1. tetragonal Heusler Rh2FeSn: r2SCANh length of lattice vector a 4.145 Å, cell parameter along the c axis 6.915 Å; vs experiment: a = 4.15, c = 6.91 Å
2. Ba5In4Te4S7 (Imm2): HSE heat of formation -1.49 eV atom⁻¹